DFT results

According to r2SCAN shifted to the HSE06 gap, trigonal barium dodecahydro-closo-dodecaborate [P31c] has an onset of direct absorption at 1 per μm of 7.10 eV, a calculated onset above band gap of 0.14 eV, an onset of direct absorption at 10 per μm of 7.17 eV, a direct absorption at 589 nm of 0.00 per μm and an efficiency of an ideal solar cell 0.5 μm thick by direct absorption of 0.0 %. According to r²SCAN, Sc4Co4Ge7 [I4/mmm] has an electrons per atom (filled shells, Ge 4p) of 3.0 and a band centre from the Fermi level (filled shells, Ge 4p) of -3.44 eV. At the r²SCAN level, rhombohedral Pd4W [R-3m] shows a colour CIELAB (L*) of 87, a colour CIELAB (a*) of 1, a colour CIELAB (b*) of 3 and a colour CIELAB (C*) of 3. According to r²SCAN, orthorhombic ReMgCa2N4 [Pmn2_1] has a distance to the next valence band of its spin of 0.00 eV. According to r2SCAN+U, monoclinic WFeNdNaO6 [P2_1] has a mean Bader charge (Na) of 0.89 e, a mean Bader charge (Nd) of 2.23 e, a mean Bader charge (Fe) of 1.51 e, a mean Bader charge (W) of 3.15 e and a mean Bader charge (O) of -1.30 e. According to r2SCAN shifted to the HSE06 gap, cubic VAlSr2O6 [Fm-3m] has a direct absorption at 589 nm of 0.00 per μm and an efficiency of an ideal solar cell 0.5 μm thick by direct absorption of 7.4 %. According to r2SCAN+rVV10, rhombohedral SnGeSb2 [R-3m] has a states at Fermi level with spin-orbit coupling of 0.43 per eV per atom. At the r²SCAN level, hexagonal CoMoP [P-62m] shows a mean Bader basin volume (Mo) of 12.9 Å³, a mean Bader basin volume (Co) of 10.0 Å³ and a mean Bader basin volume (P) of 13.0 Å³. At the r²SCAN level, trigonal Sn23Rh6Y7 [P-3m1] shows a nearest neighbours (Rh–Sn) of 2.63 Å, a nearest neighbours (Sn–Sn) of 2.92 Å and a nearest neighbours (Y–Sn) of 3.13 Å. At the r²SCAN level, tetragonal BiPt2Er5 [I4/mcm] shows a states at Fermi level with spin-orbit coupling of 0.71 per eV per atom. At the r2SCAN+rVV10 level, monoclinic SnGaBa2N [P2_1/m] shows a field gradient Vzz (N) of -2.26 ×10²¹ V/m², a field gradient's asymmetry (N) of 0.42, a quadrupole coupling size (N) of 1.12 MHz and a highest NQR line (N) of 0.956 MHz. According to r²SCAN, CaCu3Ga2Ru2O12 [Pn-3] has a nearest neighbours (Cu–O) of 1.93 Å, a nearest neighbours (Ru–O) of 1.95 Å, a nearest neighbours (Ga–O) of 1.97 Å and a nearest neighbours (Ca–O) of 2.60 Å. At the r²SCAN level, tetragonal Fe5VSc2B2 [P4/mbm] shows a net moment of 0.00 μB/atom. At the r2SCAN+rVV10 level, rhombohedral SnPu3Rb4Te8 [R-3m] shows a sizes of spin moments (with spin-orbit coupling, Pu) of 4.63 μB and a net spin moment (with spin-orbit coupling) of 13.64 μB per formula unit. At the r²SCAN level, orthorhombic SnCoZr [Pnma] shows a volume of 17.8 Å³/atom. Measurements on SnCoZr (P-62m) find a volume of 17.48 Å³/atom (diffraction). At the r2SCAN+U level, monoclinic Pu2Ba3O7 [C2/m] shows an electrons per atom (filled shells, O 2p) of 4.9 and a band centre from the valence band top (filled shells, O 2p) of -2.76 eV. According to HSE, orthorhombic Cr2Bi6O15 [Ccc2] has a calculated least direct gap of 3.49 eV, a calculated band gap with spin-orbit coupling of 3.47 eV and a calculated least direct gap with spin-orbit coupling of 3.49 eV. According to r²SCAN, monoclinic TaAsO4 [Pc] has an electron mass (at 7° from a) of 1.1 m_e, an electron mass (at 7° from the normal to the ab plane) of 1.2 m_e and an electron mass (along b) of 5.3 m_e. At the r²SCAN level, monoclinic Mn2Na2Se3 [C2/c] shows an energy of formation of -1.14 eV/atom. According to r²SCAN, rhombohedral Zn3Mg4 [R-3] has an interband ε2 (0.5 eV) of 137, an interband ε2 (0.75 eV) of 109, an interband ε2 (1 eV) of 75, an interband ε2 (1.25 eV) of 34, an interband ε2 (1.5 eV) of 19 and an interband ε2 (2 eV) of 18. At the r2SCAN+rVV10 level, RbCeAuS3 [Cmcm] shows a band centre from the valence band top (filled shells, Au 5d) of -3.52 eV, an electrons per atom (filled shells, S 3p) of 4.6 and a band centre from the valence band top (filled shells, S 3p) of -2.22 eV. According to r2SCAN shifted to the HSE06 gap, Ba2LaSbO6 [Pn-3] has an onset of direct absorption at 10 per μm of 6.54 eV, a direct absorption at 589 nm of 0.00 per μm and an efficiency of an ideal solar cell 0.5 μm thick by direct absorption of 0.0 %. At the r²SCAN level, triclinic CoFe2La8 [P-1] shows an electrons per atom (filled shells, Co 3d) of 7.9 and a band centre from the Fermi level (filled shells, Co 3d) of -1.78 eV. According to r²SCAN, rhombohedral PuY3Rb3O8 [R-3m] has a net moment of 0.27 μB/atom.